How well do first-principles methods describe CsPr(CO3)2 (P-1)?

Volume: calculated: r2SCAN 15.09 Å³/atom; r2SCAN+rVV10 14.71 Å³/atom | expt.: 14.95 Å³/atom (diffraction)